Simulation summary

## δ′-Ti2N (space group I41/amd), C substituting for N, 1 in 10
DFT (PBE) results
lattice constant a: 4.157 Å
lattice constant c: 8.887 Å
mean distance from the doped site to its 6 nearest neighbours: 2.088 Å
change in volume per atom: 0.594 %

## GeHfO4 (space group P63mc)
r2SCAN meta-GGA results
lattice constant a: 5.982 Å
lattice constant c: 9.750 Å

## Z-phase NbCrN, Cr-site Cu, under -1.2% of biaxial strain in the (001) plane, 25% Cu
DFT (PBE) results
lattice constant a: 2.986 Å
lattice constant c: 7.498 Å
mean distance from the doped site to its nearest neighbour: 2.220 Å
change in volume per atom: 1.136 %

## RbAuS, (100) surface slab, about 10 Å thick
DFT (PBEsol) results
lattice constant a: 6.592 Å
lattice constant b: 8.128 Å
mean distance to the nearest neighbour: 2.646 Å
height between the outermost atoms: 6.609 Å

## CdTe (space group C2), under -1.5% of biaxial strain in the (10-10) plane
DFT (PBE) results
remark: doubtful
lattice constant a: 8.182 Å

## HfNb2Mo3N6 (space group P-6m2), C substituting for N (site 1 of 3), 4.17% C
r2SCAN meta-GGA results
lattice constant a: 2.950 Å
lattice constant c: 16.70 Å
mean distance from the doped site to its 6 nearest neighbours: 2.181 Å
change in volume per atom: 0.022 %

## TaMoS3Te (space group P3m1), N substituting for S (site 3 of 3), 1 in 12
r2SCAN+D3(BJ) results
lattice constant a: 3.318 Å
lattice constant c: 12.63 Å
mean distance from the doped site to its 3 nearest neighbours: 2.030 Å
change in volume per atom: -1.055 %

## 24R-SiC (space group R3m), C-site N (site 5 of 8), 4.17% N
DFT (PBEsol) results
lattice constant a: 3.077 Å
lattice constant c: 60.30 Å
mean distance from the doped site to its 4 nearest neighbours: 1.908 Å
change in volume per atom: -0.484 %

## Ti2VTa2C5 (space group R-3m)
DFT (PBEsol) results
lattice constant a: 3.063 Å
lattice constant c: 37.29 Å

## Y6ScGaN8 (space group C2/m), O substituting for N (site 3 of 4), 6.25% O
r2SCAN meta-GGA results
lattice constant a: 22.09 Å
lattice constant b: 3.375 Å
lattice constant c: 5.911 Å
mean distance from the doped site to its 6 nearest neighbours: 2.464 Å
change in volume per atom: 0.604 %

## TaRuSb (space group F-43m), V substituting for Ta, 1 in 8
DFT (PBEsol) results
lattice constant a: 6.107 Å
mean distance from the doped site to its 4 nearest neighbours: 2.627 Å
change in volume per atom: -0.797 %

## MgGeN2 (space group R3m), N-site C (next to 1 Ge), 1 in 32
DFT (PBE) results
lattice constant a: 3.238 Å
lattice constant c: 16.38 Å
mean distance from the doped site to its nearest neighbour: 1.845 Å
change in volume per atom: 0.617 %

## Bi2Te3-type In2Te3, Te-site Bi (6-fold site), 4.76% Bi
PBE+D3(BJ) results
lattice constant a: 4.298 Å
lattice constant c: 28.09 Å
mean distance from the doped site to its 6 nearest neighbours: 3.142 Å
change in volume per atom: -0.077 %

## Sr2HfTiO6 (space group I4/m), N substituting for O (6-fold site), 16.7% N
DFT (PBEsol) results
lattice constant a: 5.608 Å
lattice constant c: 8.177 Å
mean distance from the doped site to its 2 nearest neighbours: 2.059 Å
change in volume per atom: 1.952 %

## Ga3PAsSb (space group P3m1)
DFT (PBEsol) results
lattice constant a: 4.057 Å
lattice constant c: 9.964 Å

## BaZrO3 (space group P4/mmm), O-site Cl (site 1 of 2), under +1.5% of biaxial strain in the (001) plane, 16.7% Cl
DFT (PBE) results
lattice constant a: 4.300 Å
mean distance from the doped site to its 2 nearest neighbours: 2.410 Å

## NbB2, (11-20) film, about 9 Å thick
DFT (PBEsol) results
lattice constant a: 3.285 Å
lattice constant b: 5.363 Å
mean distance to the nearest neighbour: 1.974 Å
height between the outermost atoms: 7.716 Å

## Ta2TiC3 (space group C2/m)
DFT (PBEsol) results
lattice constant a: 13.55 Å
lattice constant b: 3.110 Å
lattice constant c: 6.214 Å
density: 11.62 g/cm³
mean distance to the nearest neighbour: 2.177 Å
β of the conventional cell: 103.3 °

## MoC (space group P63/mmc)
DFT (PBEsol) results
lattice constant a: 2.886 Å
lattice constant c: 5.676 Å
density: 8.758 g/cm³
mean distance to the nearest neighbour: 2.189 Å
shortest distance between two atoms: 2.189 Å
expt.: MoC (phase not stated): density = 8.78 g/cm³ (293 K, theoretical, from lattice parameters)

## InAlS3 (space group P63/mmc), In-site Sn, 12.5% Sn
r2SCAN meta-GGA results
lattice constant a: 3.947 Å
lattice constant c: 15.35 Å
mean distance from the doped site to its 6 nearest neighbours: 2.725 Å
change in volume per atom: 0.461 %

## Pt2Ni3 (space group C2/m)
DFT (PBEsol) results
lattice constant a: 8.120 Å
lattice constant b: 3.686 Å
lattice constant c: 5.758 Å
density: 15.18 g/cm³
mean distance to the nearest neighbour: 2.535 Å
β of the conventional cell: 134.0 °

## ScAlN2 (space group P3m1)
DFT (PBE) results
lattice constant a: 3.317 Å
lattice constant c: 15.83 Å

## CsCl-type LiAg
DFT (PBE) results
lattice constant a: 3.176 Å
density: 5.949 g/cm³
mean distance to the nearest neighbour: 2.751 Å
shortest distance between two atoms: 2.751 Å
expt.: a = 3.168 Å (X-ray diffraction), density = 5.99 g/cm³ (CsCl type)

## 4H-Ge (space group P63/mmc), As substituting for Ge (site 1 of 2), 1 in 32
DFT (PBE) results
lattice constant a: 4.095 Å
lattice constant c: 13.32 Å
mean distance from the doped site to its 4 nearest neighbours: 2.556 Å
change in volume per atom: 0.773 %

## Pb2ZrTiO6 (space group I4mm), Bi substituting for Pb, 12.5% Bi
DFT (PBE) results
lattice constant a: 5.726 Å
lattice constant c: 8.577 Å
mean distance from the doped site to its 4 nearest neighbours: 2.310 Å
change in volume per atom: -0.095 %

## CrB (space group Cmcm), Cu substituting for Cr, 1 in 12
r2SCAN meta-GGA results
lattice constant a: 2.922 Å
lattice constant b: 7.772 Å
lattice constant c: 2.908 Å
mean distance from the doped site to its 7 nearest neighbours: 2.199 Å
change in volume per atom: 0.547 %

## Cu2BrI (space group P3m1)
DFT (PBEsol) results
lattice constant a: 4.078 Å
lattice constant c: 6.680 Å
density: 5.764 g/cm³
mean distance to the nearest neighbour: 2.464 Å
mean distance from Br to its 4 nearest neighbours: 2.461 Å

## Cu2HfP2 (space group P-3m1)
DFT (PBEsol) results
lattice constant a: 3.759 Å
lattice constant c: 6.068 Å
density: 8.220 g/cm³
mean distance to the nearest neighbour: 2.350 Å
shortest distance between two atoms: 2.277 Å
expt.: a = 3.799, c = 6.16 Å (powder)

## marcasite-type OsP2 (space group Pnnm)
DFT (PBE) results
lattice constant a: 5.129 Å
lattice constant b: 5.937 Å
lattice constant c: 2.948 Å
expt.: a = 5.101, b = 5.902, c = 2.918 Å (diffraction, on the paper's own axes)

## MgSc2Se4 (space group I41/amd), Se-site S, 1 in 16
DFT (PBEsol) results
lattice constant a: 7.824 Å
lattice constant c: 11.04 Å
mean distance from the doped site to its 4 nearest neighbours: 2.554 Å
change in volume per atom: -0.894 %

## Ca3Au (space group Pnma)
DFT (PBEsol) results
lattice constant a: 7.761 Å
lattice constant b: 9.737 Å
lattice constant c: 6.663 Å
density: 4.185 g/cm³
mean distance to the nearest neighbour: 2.981 Å
shortest distance between two atoms: 2.939 Å
expt.: a = 7.795, b = 10, c = 6.78 Å (diffraction, on the paper's own axes)

## InAl2N3 (space group P3m1)
DFT (PBE) results
lattice constant a: 3.268 Å
lattice constant c: 16.02 Å